Calculated properties

PdSe2 (P2_1/c, No. 14) by WC (remark: doubtful: the cell's symmetry or starting geometry may have kept it from a lower structure) → atomic volume 20.6 Å³/atom [expt.: PdSe2 (Pbca): volume = 21.20 Å³/atom (diffraction)]
CsLiH4N2 (Pm, No. 6) by GGA-PBEsol → average Li-site bond length (5 nearest neighbors) 2.010 Å
Sc4Se3STe2 (C2, No. 5), (010)-plane biaxial strain: -2% by GGA-PBEsol → atomic volume 24.8 Å³/atom
SiMoO5 (C2/c, No. 15) by GGA-PBEsol → mean high-frequency relative permittivity 5.712, n_avg (long-wavelength limit, mean over directions) 2.390
Hf2AlSi2 (Immm, No. 71) by r²SCAN → λ 0.408, mean free path of electrons at 300 K 7.355 nm
YPt2Zn3 (Imm2, No. 44) by r2SCAN+SOC → atomic volume 16.7 Å³/atom
2H-AuAlO2, same cell size and shape as InAlO2 by r²SCAN → average nearest-neighbor distance ⟨dNN⟩ 2.016 Å, average Au-site bond length (2 nearest neighbors) 2.242 Å
CaPd2As2P2 (Immm, No. 71) by GGA-PBEsol (remark: doubtful: the cell and its end members may not have kept one structure) → enthalpy of mixing ΔH_mix from the I4/mmm end members CaPd2P4 and CaPd2As4 29.17 meV per atom
Al3Ru2 (P-3m1, No. 164), same cell size and shape as Al3Ni2 by TM → electronic DOS in a window of about ±0.2 eV centered on the Fermi energy 0.261 states/eV per atom
Ni10SnGe (C2/m) by r²SCAN (remark: doubtful: the cells may be in different spin or electronic states, so their differences needn't come from the stated change) → net spin moment 0.36 Bohr magnetons per atom
Li3NbO4 (I4/mmm, No. 139), (110)-plane biaxial strain: +1.5% by r2SCAN+D3(BJ)-ATM → E_strained − E_unstrained 3.058 meV per atom, mean in-plane normal stress in the tension-positive convention 3.645 GPa
MoGaO4 (I4_1md, No. 109) by GGA-PBEsol → net spin moment 0.14 Bohr magnetons per atom
TaMoCN (R3m, No. 160) by r²SCAN → electronic DOS in a window of about ±0.2 eV centered on the Fermi energy 0.346 states/eV per atom, mean carrier speed at the Fermi energy 5.784 10⁵ m/s, direction-averaged Drude plasma frequency 5.577 eV, free-carrier plasma energy in the ab plane 6.602 eV, ωp ∥ c 2.472 eV, directionally averaged resistivity–mean free path product 10.07 10⁻¹⁶ Ω m²
AgCuGa2O4 (P-6m2, No. 187), (0001)-plane biaxial strain: -1.2% by HSE → lowest q = 0 optical phonon frequency ν_opt (minus sign if imaginary) 42.95 cm-1
NaRhSe2 (P-3m1, No. 164) by r²SCAN → direction-averaged hole mass mh (harmonic mean) 1.491 m0
ZnSnS2 (C2/m) by PET-OMat-S (machine-learned potential) → Voigt–Reuss–Hill shear modulus 18.46 GPa, Young's modulus (Voigt–Reuss–Hill average) 48.66 GPa, Poisson's ratio from the Hill-averaged bulk and shear moduli 0.318, longitudinal wave velocity of the polycrystalline aggregate 3.770 km/s, transverse wave speed cT in a polycrystalline solid 1.946 km/s, Debye characteristic temperature from elastic data 234.6 K
Ruddlesden-Popper Ba2SnO4, uniaxially strained by +4.5% along [100], zero transverse strain by r²SCAN → average nearest-neighbor distance ⟨dNN⟩ 2.254 Å, shortest Sn–neighbor distance in the first coordination shell 2.064 Å, longest Sn bond length in the first coordination shell 2.174 Å
L12 Ag3In, uniaxial strain ε = -0.5% along [111] by PET-OMAD-S (machine-learned potential) → E_strained − E_unstrained 0.127 meV per atom, uniaxial stress σ (positive in tension) -0.426 GPa
Ba2Zn4AlGaSn2 (Amm2, No. 38) by r²SCAN (remark: without LO-TO splitting) → highest-frequency Γ mode without LO–TO splitting 256 cm-1
V5Pt (Cmmm, No. 65) by r²SCAN (remark: without LO-TO splitting) → highest-frequency Γ mode without LO–TO splitting 299 cm-1
GaB2N2P (I-4m2, No. 119), (001)-plane biaxial strain: +1.2% by r²SCAN → calculated smallest direct gap 1.232 eV
B2SbAs (P-4m2, No. 115) by GGA-PBEsol → calculated band gap 0.73 eV
ZrGaAl (Pmma, No. 51) by PET-MAD-S 1.6 (machine-learned potential) (remark: doubtful: it relaxed to a cell whose proportions differ from the given one's by over 8%; without LO-TO splitting) → highest-frequency Γ mode without LO–TO splitting 437 cm-1
FeCN2 (R-3m), on the lattice of MnCN2 by r²SCAN (remark: doubtful: the run may have ended in a false, metastable or unconverged electronic or spin state) → electronic DOS in a window of about ±0.4 eV centered on the Fermi energy 0.503 states/eV per atom, max. Γ phonon freq. (computed cell) 1995 cm-1
Ti3Zn2Al (P4/mmm) by HSE → calculated band gap 0.00 eV
ZrVAs2 (P6_3mc, No. 186) by TM (remark: not the ground state) → net spin moment 0.45 Bohr magnetons per atom
Cu3Pt (R-3m, No. 166), same cell size and shape as Cu3Ni by optB86b-vdW → electronic DOS in a window of about ±0.2 eV centered on the Fermi energy 0.371 states/eV per atom, mean carrier speed at the Fermi energy 7.552 10⁵ m/s
CuPt-ordered Ga2AsP by HSE → calculated smallest direct gap 1.855 eV [expt.: GaP0.5As0.5 (alloy, F-43m): smallest direct gap = 2.04 eV (polycrystal, 1e+17 carriers per cm³, 300 K, electroreflectance)]
B2CS (I-42d, No. 122) by PET-OMAD-S (machine-learned potential) → Voigt–Reuss–Hill shear modulus 216.6 GPa, Young's modulus (Voigt–Reuss–Hill average) 486.0 GPa, elastic modulus C11 457.4 GPa, elastic modulus C12 79.40 GPa, elastic modulus C13 90.96 GPa, elastic modulus C33 491.3 GPa
Ba2ZrMnO6 (Fm-3m, No. 225) by PET-OMat-S (machine-learned potential) (remark: not the ground state) → lowest q = 0 optical phonon frequency ν_opt (minus sign if imaginary) 123.5 cm-1
CsRb3Tl2In2Te4 (Pm, No. 6) by r²SCAN → theoretical density 4.936 g/cc, average nearest-neighbor distance ⟨dNN⟩ 3.277 Å, lattice constant a 6.474 Å, unit-cell parameter b 4.814 Å, lattice constant c 16.60 Å, lattice parameter β (conventional cell) 90.30 degrees
TiPdSi (P-62m, No. 189) by GGA-PBEsol (remark: without LO-TO splitting) → highest-frequency Γ mode without LO–TO splitting 376 cm-1